DFT results

SevenNet-l3i5 (machine-learned potential) run on CdGeAs₂ (Amm2, #38) finished: formation energy from the elements = -0.03 eV per atom [measured: CdGeAs2 (I-42d): formation enthalpy = -64.8 kJ/mol, or -0.168 eV/atom]
DFT-PBEsol run on Ta2NbN3 (Imm2), Imm2 order with 50% unlike pairs finished: unit cell dimension a = 2.928 Å, unit cell dimension b = 17.21 Å, c = 5.073 Å, calculated density = 12.91 g cm⁻³, average nearest-neighbor distance = 2.213 Å
DFT (r2SCAN) run on ordered PbSe₀.₅Te₀.₅ (R-3m, #166), +0.5% (0001) biaxial strain (remark: without LO-TO splitting) finished: highest Γ-point phonon frequency = 123 cm^-1
HSE06@PBE run on GeSiO4 (R-3m) finished: theoretical lowest direct band-gap energy E_dir = 5.623 eV
DFT-PBEsol run on SnSb₂Te₄, 2D sheet finished: electron affinity = 4.30 eV
DFT-PBE run on Ti₂NbAl₅ (Pmm2, #25), -3% (100) biaxial strain finished: unit cell dimension a = 4.016 Å, unit cell dimension b = 3.918 Å, c = 7.942 Å, calculated density = 4.300 g cm⁻³, average nearest-neighbor distance = 2.731 Å, shortest bond length from Al to its first coordination sphere = 2.694 Å
DFT-PBEsol run on Ba2LaTaO6 (C2/m), +1% biaxial strain in the (001) plane finished: V/N = 16.1 A^3/atom
DFT (r2SCAN) run on Hg2AuBi (F-43m) finished: V/N = 24.1 A^3/atom
DFT (LDA) run on Ba2FeVO6 (Pmm2), -2.4% uniaxial strain along [100], other dimensions held finished: electronic density of states near the Fermi level (within about 0.2 eV) = 0.257 states/eV per atom, spin polarization near EF = -43.27 %, largest local spin magnetic moment μ_spin = 3.115 Bohr magnetons
DFT-PBEsol run on TaSbO₅ (P1, #1), P1 chemical order, 33% hetero-pairs finished: calculated density = 6.602 g cm⁻³, average nearest-neighbor distance = 1.931 Å, unit cell dimension a = 5.453 Å, unit cell dimension b = 6.763 Å, c = 8.580 Å
DFT-PBEsol run on Si₂N₂O (Cmc2₁, #36), -1% uniaxial strain parallel to [001] finished: static dielectric constant ε0 = 6.2 [measured: Si2N2O (Cmc21): static permittivity = 6.1 (ceramic, sintered with lithium oxide additive)]
DFT-PBEsol run on LaCu₂ (P6/mmm, #191), at a pressure of 1.5 GPa finished: ρλ figure of merit for basal-plane transport = 9.383 10⁻¹⁶ Ω m², ρ0 × λ (∥ c) = 15.49 10⁻¹⁶ Ω m²
DFT (r2SCAN) run on NbMoPt₂ (Pm, #6), -2% (001) biaxial strain finished: unit cell dimension a = 5.531 Å, unit cell dimension b = 4.464 Å, c = 5.940 Å, calculated density = 15.31 g cm⁻³, average nearest-neighbor distance = 2.711 Å, shortest bond length from Nb to its first coordination sphere = 2.662 Å
DFT-PBEsol run on cubic perovskite BiAlO3 (Pm-3m), at 2 GPa finished: theoretical lowest direct band-gap energy E_dir = 1.914 eV
SCAN run on LiTi3Se6 (P-3m1), +2.4% biaxial strain in the (0001) plane finished: electronic density of states near the Fermi level (within about 0.2 eV) = 0.453 states/eV per atom
DFT-PBEsol run on Ni₃Al₄ (C2/m, #12), +2% strain along the [010] axis, no transverse cell relaxation finished: average nearest-neighbor distance = 2.404 Å, shortest bond length from Ni to its first coordination sphere = 2.383 Å, maximum distance from Ni to its first-shell neighbors = 2.517 Å
SevenNet-l3i5 (machine-learned potential) run on PbTi2SnO6 (P4/mmm), at 6 GPa finished: lowest zone-centre optic mode frequency (negative when imaginary) = -162.6 cm^-1
r2SCAN+rVV10 run on ZrSSe (P3m1, #156) finished: theoretical lowest direct band-gap energy E_dir = 1.521 eV
DFT-PBEsol run on Tl₂CdGeTe₄ (I-42m, #121), +1% uniaxial strain parallel to [001] finished: ΔE vs. the undeformed cell = 0.386 meV per atom, uniaxial stress (+ tensile, − compressive) = 0.456 GPa
vdW-DF-C09 run on NbVNi₆ (C2/m, #12), +2% uniaxial strain parallel to [001] finished: V/N = 11.4 A^3/atom
DFT-PBE run on ordered Zn₀.₅Hg₀.₅Te (R3m, #160) finished: V/N = 32.9 A^3/atom
DFT (r2SCAN) run on LiPdGa₂ (Fm-3m, #225), +2.4% (001) biaxial strain finished: electronic density of states near the Fermi level (within about 0.2 eV) = 0.225 states/eV per atom, average Fermi velocity = 10.71 10⁵ m/s, ΔE vs. the undeformed cell = 3.742 meV per atom, mean in-plane stress σ∥ (positive = tensile) = 1.733 GPa
optB86b-vdW run on ordered InP₀.₅Sb₀.₅ (R3m, #160) (remark: doubtful) finished: electronic density of states near the Fermi level (within about 0.2 eV) = 0.048 states/eV per atom
DFT (r2SCAN) run on ordered Cd₀.₅Zn₀.₅S (P3m1, #156) finished: unit cell dimension a = 3.966 Å, c = 26.32 Å, calculated density = 4.483 g cm⁻³, average nearest-neighbor distance = 2.402 Å, shortest bond length from Cd to its first coordination sphere = 2.502 Å, maximum distance from Cd to its first-shell neighbors = 2.535 Å
hybrid DFT (HSE06) run on KNa₂LiO₂ (I4mm, #107) finished: theoretical VBM–CBM gap = 3.02 eV
DFT-PBEsol run on B2 TiZn (Pm-3m) finished: V/N = 14.9 A^3/atom
HSE06@PBE run on Ta₂O₅ (Pmmn, #59) finished: theoretical lowest direct band-gap energy E_dir = 4.558 eV [measured: Ta2O5 (Amm2): band gap = 4.0 eV (powder, diffuse reflectance)]
PBE+U run on Mn₄Sb₂O₉ (Pbam, #55) finished: unit cell dimension a = 7.993 Å, unit cell dimension b = 8.448 Å, c = 6.188 Å
DFT-PBE run on AuAg₃In₃Ga (Amm2, #38), -1% (010) biaxial strain finished: electronic density of states near the Fermi level (within about 0.2 eV) = 0.327 states/eV per atom, ΔE vs. the undeformed cell = 1.292 meV per atom, mean in-plane stress σ∥ (positive = tensile) = -0.813 GPa
DFT-PBE run on Co8Si3Ge (Pm), spins ferromagnetic finished: electronic density of states near the Fermi level (within about 0.4 eV) = 0.993 states/eV per atom, spin polarization near EF = -13.46 %, largest local spin magnetic moment μ_spin = 0.539 Bohr magnetons
PET-OMat-S (machine-learned potential) run on Au₂HfS₃ (Cc, #9) finished: V/N = 29.3 A^3/atom
SevenNet-l3i5 (machine-learned potential) run on CdSnO₃ (R32, #155) finished: V/N = 13.5 A^3/atom